compound & symmetry & system & functional & remark & highest phonon wavenumber at q = 0 (without LO–TO splitting) [cm-1] & measured \\
\hline
B$_2$C$_2$Mg & Pnnm & at 10 GPa & r²SCAN & without LO-TO splitting & 1208 & - \\
AgAlIrMg & F-43m & - & MACE-MPA-0 (machine-learned potential) & without LO-TO splitting & 287 & - \\
IrRu$_7$ & Fm-3m & - & GGA-PBEsol & without LO-TO splitting & 213 & - \\
CaFH$_3$K$_2$ & Immm & biaxial ε$_∥$ = -0.5%, (001) plane & PBEsol+D4 & without LO-TO splitting & 1318 & - \\
GaMgZn & F-43m & - & PET-OMAD-S (machine-learned potential) & without LO-TO splitting & 236 & - \\
MoSTe & F-43m & - & GGA-PBEsol & without LO-TO splitting & 429 & - \\
F$_6$RhSb & R-3 & - & PET-OMat-S (machine-learned potential) & without LO-TO splitting & 490 & - \\
Ca$_2$NiPdZn & Imm2 & ε$_{biax}$ = +3% in the (001) plane, all other strains zero & GGA-PBEsol & without LO-TO splitting & 196 & - \\
CoZr$_2$ & I4/mcm & - & PET-OMat-S (machine-learned potential) & without LO-TO splitting & 197 & - \\
InIrMgTi & F-43m & - & PET-OMAD-S (machine-learned potential) & without LO-TO splitting & 309 & - \\
MoN$_2$Ti$_3$ & Imm2 & - & PET-OMat-S (machine-learned potential) & without LO-TO splitting & 634 & - \\
GeMgO$_3$ & P2$_1$/m & ε$_{biax}$ = +3.6% in the (001) plane, all other strains zero & HSE06+D3 & without LO-TO splitting & 835 & unstrained GeMgO3 (R-3): highest zone-centre phonon 722 cm⁻¹ (powder, Raman and infrared spectroscopy) \\
ScPdSi & P-62m & - & MACE-MPA-0 (machine-learned potential) & without LO-TO splitting & 323 & - \\
AgI$_3$Sn & P1 & - & GGA-PBEsol & without LO-TO splitting & 123 & - \\
Ga$_2$O$_3$ & R-3 & at 9 GPa & r²SCAN & without LO-TO splitting & 735 & Ga2O3 (β, C2/m) at ambient pressure: highest zone-centre phonon 766.7 cm⁻¹ (298 K, Ag(10), highest Raman-active mode) \\
BiBr$_2$H & P6$_3$/mmc & same cell size and shape as YHBr$_2$ & rVV10 & without LO-TO splitting & 750 & - \\
Cu$_2$Zr & Cmcm & - & HSE & without LO-TO splitting & 208 & - \\
MnPt$_5$ & Cmmm & biaxial ε$_∥$ = +2%, (010) plane & PET-OMat-S (machine-learned potential) & without LO-TO splitting & 198 & - \\
CTi$_3$ & Cmmm & - & HSE & without LO-TO splitting & 718 & - \\
As$_3$In$_4$N & Amm2 & - & PET-MAD-S 1.6 (machine-learned potential) & without LO-TO splitting & 444 & - \\
Br$_4$Cu$_2$LiTl & I222 & - & r²SCAN & without LO-TO splitting & 302 & - \\
NiPdV$_4$ & Cmmm & biaxial ε$_∥$ = +3%, (001) plane & GGA-PBEsol & without LO-TO splitting & 288 & - \\
C$_3$Ta$_2$Ti$_2$ & R3m & - & PET-MAD-S 1.6 (machine-learned potential) & without LO-TO splitting & 687 & - \\
Ga$_2$NiPdTi$_2$ & P-6m2 & at 12 GPa & MACE-MPA-0 (machine-learned potential) & without LO-TO splitting & 284 & - \\
Ca2CdZnSe2S2 & C2 & - & GGA-PBEsol & without LO-TO splitting & 283 & - \\
S$_3$Zr & P2$_1$/m & under uniaxial strain of +1.5% in the [010] direction & PET-OMat-S+D3(BJ) (machine-learned potential) & without LO-TO splitting & 518 & unstrained S3Zr (ZrSe3 type, P21/m): highest zone-centre phonon 530 cm⁻¹ (Ag mode, S-S pair stretch, Raman) \\
Ba$_2$Cu$_2$In & Immm & - & r²SCAN & without LO-TO splitting & 112 & - \\
Ga$_2$S$_3$Sb$_2$Se$_2$Te & P1 & - & MACE-MPA-0 (machine-learned potential) & without LO-TO splitting & 313 & - \\
PbGe4O9 & C2 & - & MACE-MPA-0 (machine-learned potential) & without LO-TO splitting & 836 & - \\
TaPd5 & Cmmm & +2.4% biaxial strain in the (010) plane & GGA-PBEsol & without LO-TO splitting & 211 & - \\
ordered Ca$_{0.5}$Sr$_{0.5}$F & R-3m & - & LDA & without LO-TO splitting & 319 & - \\
Pt$_3$Ru$_3$W$_2$ & P-6m2 & - & GGA-PBEsol & without LO-TO splitting & 234 & - \\